First-principles data

DFT (r2SCAN) run on HeAl8 (Fm-3m) finished: volume = 15.6 Å³/atom
r2SCAN+rVV10 run on rhombohedral Sc2CI2 (R-3m, #166) finished: exfoliation energy = 17.6 meV/Å²
DFT (PBE) run on hexagonal InLu2(10-12) (P6_3/mmc, #194) finished: surface energy = 1.09 J/m2
r2SCAN+rVV10 run on YThBi4 (P4mm) finished: energy of formation = -0.65 eV/atom
DFT (r2SCAN) run on tetragonal In4NiPa2Sb2 (I4/mmm, #139) finished: density = 9.22 g/cm³, cohesive energy = 3.92 eV/atom, states at Fermi level = 0.721 per eV per atom
DFT (r2SCAN) run on SiC: 4H-SiC with 4 C and 1 H added, structure 4216fd finished: energy from the start = -0.29 eV
r2SCAN+rVV10 run on CdSb2O6 (P42/mnm), (100) surface finished: surface energy = 1.29 J/m2
r2SCAN-D4 run on Mg MOF-74 with Cd on 1 of six sites and F on its rings finished: binding of PH3 = 79.4 kJ/mol, binding of CO2 = 54.6 kJ/mol, largest sphere that passes = 10 Å
G0W0@r2SCAN run on orthorhombic VTi4GaO12 (Cmm2, #35) finished: theoretical band gap by G0W0 = 2.34 eV
DFT (r2SCAN) run on orthorhombic AlCo2Tb2 (Immm, #71) finished: density = 8.19 g/cm³, energy above competing phases = 11 meV/atom, states at Fermi level = 0.70 per eV per atom
DFT (r2SCAN) run on hexagonal Mn3Zr3BAs2 (P-62m, #189) finished: volume = 15.7 Å³/atom
DFT (r2SCAN) run on rhombohedral Ta2SrO6 (R32, #155) finished: density = 7.36 g/cm³
DFT (PBE) run on trigonal Ga2BeCo3 (P-3m1, #164) finished: energy of formation = -0.26 eV/atom
DFT (r2SCAN) run on rhombohedral RhAl2GaO6 (R-3, #148) finished: theoretical least direct gap = 2.78 eV
hybrid DFT (HSE06) run on trigonal SnHgKF7 (P-31c, #163) finished: theoretical band gap = 3.90 eV
DFT (PBEsol) run on orthorhombic YOF (Fddd, #70) finished: theoretical least direct gap = 5.05 eV; vs lab value: YOF (R-3m): band gap = 7.2 eV (powder)
r2SCAN+rVV10 run on orthorhombic Re3IrLi4O8F16 (Pmm2, #25) finished: density = 5.32 g/cm³, energy above competing phases = 16 meV/atom, cohesive energy = 4.56 eV/atom
r2SCAN+rVV10 run on orthorhombic PtZr(001) (Pmma, #51) finished: surface energy = 1.96 J/m2
r2SCAN+rVV10 run on hcp Cd finished: volume = 21.4 Å³/atom; vs lab value: volume = 21.59 Å³/atom (diffraction)
DFT (r2SCAN) run on hexagonal SnCuSc(0001) (P6_3mc, #186) finished: surface energy = 1.55 J/m2
rev-vdW-DF2 run on SnO2 (P-3m1) finished: energy of formation = -1.59 eV/atom; vs lab value: SnO2 (tetragonal, P42/mnm): formation enthalpy = -580.7 kJ/mol, or -2.006 eV/atom (298 K)
Our DFT code (LDA) run on WC electrode on a bilayer dielectric of 2.4-nm-thick HfO2 and 0.7-nm-thick SiO2 with 2 carbon and 1 nitrogen atoms in the oxygen plane finished: threshold voltage = 0.392 V, channel charge = 4.03 10¹²/cm², effective work function = 4.61 eV, work of separation = 8.46 J/m²
r2SCAN+U run on beta-MnO2 (P4_2/mnm, #136), neutral V_O center, under oxygen-rich conditions finished: defect formation energy = 2.72 eV
DFT (r2SCAN) run on monoclinic Ir2Lu5(311) (C2/c, #15) finished: work function = 2.85 eV
DFT (r2SCAN) run on tetragonal CuLuAs2 (P4/nmm, #129) finished: density = 8.99 g/cm³, energy above competing phases = 1 meV/atom, cohesive energy = 4.33 eV/atom, states at Fermi level = 0.18 per eV per atom
DFT (r2SCAN) run on tetragonal Ir2RhNi (I-4m2, #119) finished: density = 17.09 g/cm³, energy above competing phases = 17 meV/atom, cohesive energy = 6.09 eV/atom, states at Fermi level = 1.09 per eV per atom
VASP (PBEsol, Makov-Payne) run on Ge-doped Al35Ga12B1N48 under −2% strain finished: (+/−) depth = -0.0875 eV, correlation energy U = 0.279 eV, optical ionisation energy = 1.25 eV
r2SCAN+rVV10 run on tetragonal Ba3Rb6P4S16 (P-4, #81) finished: energy of formation = -1.31 eV/atom
r2SCAN+rVV10 run on fluorite-type NbH2 (Fm-3m, #225) finished: volume = 7.8 Å³/atom; vs lab value: volume = 7.92 Å³/atom (diffraction)
DFT (r2SCAN) run on Si: silicon with 1 Cu and 2 H added, and 1 Si removed, in charge state −1, structure eef94e finished: energy from the start = -2.16 eV
TASK run on Li2MgCl4 (Cmmm) finished: theoretical excess of the least direct gap over the band gap in TASK = 0.00 eV
DFT (PBEsol) run on 7 µm of 2H-Al2GaInN4, doped to 1e16 cm⁻³ finished: energy above the binaries = 67.5 meV per atom